- Ca5P3 (No. 12): r2SCAN+rVV10 (remark: the magnetic order is undecided) largest local moment 0.06 Bohr magnetons, magnetisation μ0M 0.06 T, magnitude of the spin polarization at the Fermi level 14 %
- Cu3ZnBeO5 (No. 8): r2SCAN+U largest local moment 0.64 Bohr magnetons, magnetisation μ0M 0.00 T, energy gain of the FM state over the most stable alternative spin configuration -19 meV per magnetic atom
- Bi2Se5 (No. 147): r2SCAN+rVV10 calculated density 6.38 g/cm^3, signed distance to the hull of all other phases (positive above) 33 meV atom⁻¹, cohesion energy 2.94 eV atom⁻¹
- TlBiO4 (No. 13): r²SCAN ΔEf -0.83 eV atom⁻¹
- TiS (No. 187): r²SCAN ΔEf -1.65 eV atom⁻¹ [experiment: TiS (P63/mmc): formation enthalpy -65 kcal/mol, or -1.41 eV/atom (298 K)]
- YHfSnN3 (Pnma): r2SCAN+rVV10 total magnetic moment per atom 0.00 μB per atom
- Zn2GeS4 (I-4): r²SCAN average volume per atom 20.7 Å^3/atom
- CdTe (No. 223): HSE calculated direct gap Eg^dir 1.53 eV, calculated Eg^SOC 1.35 eV [experiment: CdTe (F-43m): band gap 1.44 eV, band gap 1.5 eV (bulk)]
- MoMn2B4 (No. 71): r²SCAN total magnetic moment per atom 0.61 μB per atom
- Ti2O3 (No. 15): a test of r2SCAN+U's magnetic order (no splitting calculated) (remark: not an altermagnet) mean AM spin splitting at the HSE06 level 0.000 eV
- Mn2GeSe5 (R-3m): r2SCAN+rVV10 ΔEf -0.57 eV atom⁻¹
- SbO(AsO4) (No. 19): r²SCAN calculated Eg 2.82 eV